Simulation summary

compound  space group  lab value  method  r2SCAN electronic dielectric constant
NaGaTe2  No. 43  -  r²SCAN  6.61
zinc-blende CuCl  -  electronic permittivity = 3.7  r²SCAN  4.53
SbSBr  Pnma  -  r²SCAN  7.34
Ba2AuBi  No. 225  -  r²SCAN  17.37
TlBa2I5  No. 140  -  r²SCAN  4.39
RbAu(SeO4)2  No. 12  -  r²SCAN  3.43
rhombohedral double perovskite Ba2BiTaO6  -  -  r²SCAN  5.14
ZnAlSbTe  No. 160  -  r²SCAN  9.06
cubic BAs  No. 216  -  r²SCAN  9.32
K2ZnGeS4  No. 82  -  r²SCAN  4.32
KNa2Nb3O9  P3c1  -  r²SCAN  4.90
HgSiF6  No. 148  -  r²SCAN  2.38
monoclinic InSe  C2/m  InSe (layered, R3m): electronic permittivity = 7.34 (in the basal plane, reflectivity)  r²SCAN  9.92
Al2UO6  No. 12  -  r²SCAN  5.24
TlNbO3  No. 15  -  r²SCAN  7.04
BaC4O4  No. 119  -  r²SCAN  2.76
CaThNb2O8  No. 5  -  r²SCAN  4.45
Na6MgCH4I8  F-43m  -  r²SCAN  3.14
ilmenite-type ZnTiO3  -  -  r²SCAN  5.32
Sc2(CN2)3  P63/mcm  -  r²SCAN  4.19
Zn2H3(BF4)  Cm  -  r²SCAN  2.58
LaCd2SbO6  No. 146  -  r²SCAN  4.24
Tl2GeI4  No. 18  -  r²SCAN  6.08
SrGa2AsH2  No. 8  -  r²SCAN  9.85